According to HSE06+D3(BJ), C16H12O2Se9 (space group P-1) has a calculated energy gap of 1.94 eV.
At the r²SCAN+D3(BJ) level, Nb₃PtS₈ (space group P3̄m1) shows a calculated energy gap of 0.00 eV.
At the GGA-PBEsol level, Al₃NiRu₄ (space group P4/mmm) shows a crystal density of 8.781 g/cm^3, a ⟨d_NN⟩ of 2.547 angstrom, a unit cell dimension a of 4.164 angstrom, a c lattice constant of 5.932 angstrom and an average nearest-neighbor distance at the 8-coordinate Ni site of 2.538 angstrom.
According to HSE, Cu₃NiPt₂ (space group P3m1) has a net magnetic moment μ of 0.25 μB/atom.
According to GGA-PBEsol, silver bismuth telluride (space group P4/mmm) has a density of states within about 0.4 eV of the Fermi energy of 0.459 states/eV per atom and a ΔE (vs. R3m phase) of -71.94 meV per atom.
At the optB88-vdW level, C₅H₁₁NO₂ (space group P2₁/c) shows a calculated direct band gap of 5.756 eV.
According to r²SCAN+rVV10+SOC, 1T-NbS2 (space group P-3m1) (at 2 GPa) has a volume of 18.6 A^3/atom.
At the DFT-LDA level, CoMn (space group Pm3̄m) shows a density of states within about 0.2 eV of the Fermi energy of 1.040 states/eV per atom, a mean magnitude of the group velocity on the Fermi surface of 2.878 10⁵ m/s, a spin polarization around the Fermi energy of 76.42 %, a largest on-site spin moment of 2.495 μ_B, a magnetocrystalline anisotropy per atom (positive favours an easy axis over an easy plane) of 0.000 meV per atom and a magnetocrystalline anisotropy energy per unit volume (positive values favor an easy axis) of 0.000 MJ/m³.
According to r²SCAN, H6FeO3F3 (space group R3m) (remark: not the ground state) has a lowest photon energy hν with α ≥ 10 μm⁻¹ of 3.124 eV, a reflectance R at λ = 589 nm of 5.245 %, a refractive index n (λ = 589 nm) of 1.594, an extinction coefficient k at 589 nm of 0.000, a refractive index n (λ = 193 nm) of 1.603 and an extinction coefficient k at 193 nm of 0.262.
According to r²SCAN+D3(BJ), Se₆SnTe₂Zr₃ (space group P1) (under an applied pressure of 3 GPa) has a longest Se–neighbour distance in the first coordination sphere of 2.826 angstrom and a relative change in volume ΔV/V_0 of -7.989 %.
According to SevenNet-0 (machine-learned potential), BrH₃Pb₂ (space group P3̄m1) (remark: doubtful: it relaxed to a cell whose proportions differ from the given one's by over 8%) has a volume of 17.8 A^3/atom.
At the HSE level, LaCoNiGa5 (space group C2/c) shows a density of states within about 0.4 eV of the Fermi energy of 0.298 states/eV per atom.
At the rVV10 level, C₁₀H₄F₂O₂Se (space group Pnma) (remark: without LO-TO splitting) shows a maximum zone-center phonon frequency (no LO-TO splitting) of 3183 1/cm.
At the TM level, AuGaSTe (space group R3m) (remark: doubtful: it includes the strain energy of another functional's geometry) shows an enthalpy of formation of -0.05 eV/atom.
At the HSE06+D3 level, Pt₂S₆Ti (space group R3̄) (under an applied pressure of 3 GPa) shows a volume of 17.8 A^3/atom.
At the r²SCAN level, sodium zinc fluoride (space group R3c) shows an enthalpy of formation of -2.78 eV/atom. When NaZnF3 (Pnma) is measured, the formation enthalpy is -1341 kJ/mol, or -2.779 eV/atom (powder, 298 K, quantitative DTA of the reaction NaF + ZnF2).